Computed values

beta-Si3N4, P = 8 GPa / DFT (PBEsol) (remark: without LO-TO splitting) / top zone-centre optical mode: 1078 1/cm [measured: Si3N4 (beta, P63/m) at ambient pressure: highest zone-centre phonon = 1045 cm⁻¹ (ceramic, 300 K, micro-Raman)]
SrCaRu2O6 (I-42m) / DFT (PBE) / unit-cell parameter a: 5.489 Å / cell length c: 7.995 Å / crystal density: 5.871 g/cm3 / mean distance to the closest neighbouring atom: 2.095 Å / distance from strontium to the closest atom in its first coordination shell: 2.560 Å / longest Sr bond length in the first coordination shell: 2.745 Å
Ba3ZrTi2O9 (Cmm2), -0.8% biaxial strain in the (100) plane / DFT (r2SCAN) (remark: doubtful) / direction-averaged hole mass mh (harmonic mean): 1.259 mₑ
LaAsO3 (P2_1/m) / DFT (PBE) / formation energy per atom: -2.46 eV per atom
4H-Si / Tersoff (force field) / V/N: 20.0 Å^3/atom [measured: Si (Fd-3m): volume = 20.02 Å³/atom (diffraction)]
PtPdSi (Pm), +0.75% biaxial strain in the (001) plane / DFT (PBEsol) / unit-cell parameter a: 6.436 Å / b-axis length: 3.546 Å / cell length c: 6.434 Å / crystal density: 12.87 g/cm3 / mean distance to the closest neighbouring atom: 2.436 Å / distance from platinum to the closest atom in its first coordination shell: 2.376 Å
moganite (SiO2) (C2/c), uniaxially strained by +2% along [001] / DFT (r2SCAN) / V/N: 12.9 Å^3/atom [measured: unstrained SiO2 (C2/c): volume = 12.67 Å³/atom (298 K, diffraction)]
trigonal K3NaSe2O8 / SevenNet-0+D3(BJ) (machine-learned potential) / formation energy per atom: -1.51 eV per atom
In2NP (P3m1) / DFT (PBE) / formation energy per atom: 0.11 eV per atom
LaYLuScO6 (R3) / rSCAN / direction-averaged hole mass mh (harmonic mean): 1.356 mₑ
Cs2SnF6 (Fm-3m), P = 5 GPa / DFT (PBEsol) / V/N: 17.3 Å^3/atom
TaAs (P6_3/mmc) / WC / density of states within about 0.2 eV of the Fermi energy: 0.300 states/eV per atom / average Fermi velocity: 3.545 10⁵ m/s / relative energy E_rel (reference: I41md structure): 78.64 meV per atom